DFT results

crystal	symmetry	system	functional	remark	result	lab value
SrY2Ag2Al7	R-3m	Cd substituting for Al (7-fold site), 1 in 28	GGA-PBEsol	-	substitutional energy 0.41 eV	-
Y$_{3}$Ni$_{2}$AuIn$_{3}$	P31m, No. 157	-	HSE	-	DOS near E$_{F}$ (about ±0.4 eV) 0.451 states/eV per atom	-
NbCuAl	I4mm	-	GGA-PBEsol	-	volume 14.5 A^3/atom	-
V$_{6}$PtIn	Pm-3, No. 200	neutral indium vacancy defect, vs. pure elements, 32 atoms/cell	r²SCAN	-	E$_{f}$ 2.82 eV	-
CdSnAs2	P-4m2	Si substituting for As, 1 in 16	DFT-LDA	-	calculated ε(lowest unoccupied) − ε(highest occupied) 0.000 eV	-
MgC2	P42/mnm	(110) surface, 5.5 Å film	MGGAC	-	ionization potential (IP) 6.85 eV	-
NbVInC	P-3m1, No. 164	substitutional gallium impurity at the indium site, x_Ga = 25%	HSE	-	DOS near E$_{F}$ (about ±0.4 eV) 0.387 states/eV per atom	-
WIrO$_{6}$	Fm-3m, No. 225	substitutional niobium impurity at the tungsten site, 1 in every 4 substituted	BEEF-vdW	-	DOS near E$_{F}$ (about ±0.4 eV) 0.515 states/eV per atom	-
M'-YTaO4	P2/c	In substituting for Ta, 1 in 4	revPBE0	-	calculated maximum bandgap in the neighbourhood of the Fermi energy 3.665 eV; calculated ε(lowest unoccupied) − ε(highest occupied) 2.695 eV; total spin moment m$_{s}$ of the cell 2 Bohr magnetons; largest atomic spin magnetic moment 0.677 Bohr magnetons	YTaO4 (P2/c): optical gap = 5.1 eV (at an unstated temperature, from absorption and luminescence, on a powder)
Sr$_{2}$MnGaO$_{5}$	Ima2, No. 46	-	HSE	-	DOS near E$_{F}$ (about ±0.4 eV) 0.007 states/eV per atom; largest atomic spin magnetic moment 3.503 Bohr magnetons	ordered moment = 3.16 μB (for Mn, neutron powder diffraction)
Ba$_{4}$Bi$_{2}$O	P2$_{1}$/m, No. 11	neutral barium vacancy defect (site 3 of 3), periodic cell with 28 atoms	r²SCAN	-	mean outward relaxation of the nearest neighbours around the defect 0.335 Å; largest displacement of a host atom 0.353 Å	-
MgHf2Zr	P4mm	-	PET-OMAD-S (machine-learned potential)	without LO-TO splitting	highest optical phonon frequency at Γ 222 1/cm	-
Ag$_{2}$ZnF$_{5}$	Cmcm, No. 63	(001) surface, 10.6 Å thick film	HISS	-	work function Φ 7.88 eV	-
SnGe	P6$_{3}$mc, No. 186	-	MACE-MPA-0 (machine-learned potential)	-	enthalpy of formation 0.01 eV per atom	-
rhombohedral BiFeO3	R3c	Ta substituting for Bi, 1 in 8	r²SCAN	-	total spin moment m$_{s}$ of the cell 2 Bohr magnetons; largest atomic spin magnetic moment 3.866 Bohr magnetons	-
H$_{2}$HgNBr	Pmma, No. 51	-	DD-RSH-CAM	-	calculated band gap 4.22 eV	-
sodium hexatitanate (Na$_{2}$Ti$_{6}$O$_{13}$)	P-1, No. 2	substitutional tantalum impurity at the titanium site (site 2 of 3), 1 in every 12 substituted	GGA-PBEsol	doubtful: it relaxed to a cell whose proportions differ from the given one's by over 8%	total spin moment m$_{s}$ of the cell 1 Bohr magnetons; largest atomic spin magnetic moment 0.122 Bohr magnetons	-
fluorite-type PtSn$_{2}$	-	-	r2SCAN+D3(BJ)-ATM	-	DOS near E$_{F}$ (about ±0.4 eV) 0.321 states/eV per atom	-
Fe2Co3Pt4	C2/m	(001) surface, 15.0 Å film	EV93	-	DOS near E$_{F}$ (about ±0.2 eV) 0.865 states/eV per atom; spin polarisation of the electronic states near the Fermi level -59.76 %; largest atomic spin magnetic moment 3.001 Bohr magnetons	-
Zr2V3Pt	P63/mmc	-	r²SCAN	-	DOS near E$_{F}$ (about ±0.4 eV) 0.918 states/eV per atom	-
RhPdIn$_{2}$	P4/mmm, No. 123	-	PBEsol+DMFT	-	largest lasting magnetic moment of any d shell in the paramagnetic regime 0.099 Bohr magnetons; max. instantaneous d moment 1.133 Bohr magnetons	-
CaAg6Ga4	P-6m2	Sn substituting for Ga (9-fold site), 1 in 12	DFT-LDA	doubtful: it includes the strain energy of another functional's geometry	substitutional energy 0.48 eV	-
scheelite thulium vanadate	-	-	optB86b-vdW+U+SOC	-	magnetization M 0.29 μB/atom	-
Pt$_{4}$PdNi$_{5}$	P4/mmm, No. 123	-	vdW-DF2	-	DOS near E$_{F}$ (about ±0.2 eV) 1.525 states/eV per atom; spin polarisation of the electronic states near the Fermi level -36.49 %; largest atomic spin magnetic moment 0.630 Bohr magnetons	-